First-principles data

Ti3AlC2 (space group P63/mmc), +2% uniaxial strain along [11-20] | PBE | computed band gap 0.00 eV; vs experimental value: unstrained Ti3AlC2 (MAX phase, P63/mmc): band gap 0 eV (a metal, no gap)
VNbC2 (space group R-3m) | LDA | computed band gap 0.00 eV
CsInS3 (cesium indium sulfide) (space group No. 14) | HSE06@PBE | computed band gap 3.09 eV
Y-Fe compound YFe3 (space group No. 166), +0.75% uniaxial strain along [0001] | r2SCAN | computed band gap 0.00 eV
InGaPAs (space group No. 160), +1% biaxial strain in the (0001) plane, other dimensions held | HSE06 | computed band gap 0.64 eV
AlB3P4 (space group No. 187) | r²SCAN+rVV10 | computed band gap 0.89 eV
RuNi3Si4 (ruthenium nickel silicide) (space group No. 6), +1% biaxial strain in the (001) plane | LDA | computed band gap 0.00 eV
CdZnS2 (cadmium zinc sulfide) (space group No. 187), started as P-6m2 | HSE06@PBE | computed band gap 1.61 eV
barium hafnium sulfide (space group No. 99) | B3LYP | computed band gap 1.88 eV
Ba2ZrTiO6 (barium zirconium titanium oxide) (space group No. 99) | SCAN | computed band gap 2.90 eV; vs experimental value: Ba2ZrTiO6 (alloy, Pm-3m): band gap 3.3 eV (diffuse reflectance)
BiPb2NbO6 (bismuth lead niobium oxide) (space group No. 25) | MS2 | computed band gap 1.48 eV
Hf2ZrSiO8 (space group No. 65) | PBEsol | computed band gap 2.63 eV
Ga6P4AsSb (space group Cm) | PBE0 | computed band gap 1.64 eV
Al3PAs2 (space group No. 156) | PBE+D3(BJ) | computed band gap 1.37 eV
La2CdSnO6 (lanthanum cadmium tin oxide) (space group No. 14), +2.4% shear strain between [100] and [010] | LDA | computed band gap 1.14 eV
dimolybdenum nitride (space group No. 164) | PBE | computed band gap 0.00 eV; vs experimental value: Mo2N (phase not stated): band gap 0 eV (a metal, no gap)
lithium osmate (space group No. 167), -1.5% biaxial strain in the (0001) plane | RPBE | computed band gap 0.00 eV
YScInAlO6 (space group R3), +3% uniaxial strain along [1-100] | HSE06 | computed band gap 5.07 eV
Sr2PtPd3As4 (strontium platinum palladium arsenide) (space group No. 8) | PBE | computed band gap 0.00 eV
wurtzite gallium(III) nitride (space group No. 186), +1.6% biaxial strain in the (10-10) plane | PBEsol | computed band gap 1.40 eV; vs experimental value: unstrained GaN (2H, P63mc): band gap 3.4 eV
Al7Te10 (space group R32), +1% biaxial strain in the (10-10) plane | PBEsol (remark: doubtful: the k-points may have missed a band edge, or a crossing of bands) | computed band gap 1.41 eV
silicon dioxide (space group No. 182), +2.4% biaxial strain in the (10-10) plane | PBE | computed band gap 5.31 eV; vs experimental value: unstrained SiO2 (quartz, P3121): band gap 9.0 eV (approximate)
GeSi11 (space group No. 8) | HSE06@PBE | computed band gap 0.93 eV
SnSiO4 (space group Pnc2) | LAK (remark: doubtful: it relaxed to a cell whose proportions differ from the given one's by over 8%) | computed band gap 3.24 eV
wurtzite MgS (space group P63mc) | PBE | computed band gap 3.38 eV
Mg2Cd2HgSe5 (space group R3m) | PBEsol | computed band gap 0.40 eV
Pt-Cu compound Pt2Cu3 (space group No. 166) | optB88-vdW | computed band gap 0.00 eV
marcasite-type osmium diphosphide (space group No. 58) | r2SCAN | computed band gap 0.90 eV; vs experimental value: band gap 1.13 eV (powder, 298 K, diffuse reflectance)
zirconium orthogermanate (space group No. 12) | PBEsol | computed band gap 3.65 eV
rock-salt magnesium telluride | PBE0@PBE | computed band gap 1.68 eV; vs experimental value: MgTe (phase not stated): band gap 3.49 eV
Zr2NbRu3Si3 (space group Amm2), -1% uniaxial strain along [010] | PBE | computed band gap 0.00 eV
GeSi2N4 (space group No. 11) | revPBE+D3(BJ) | computed band gap 3.82 eV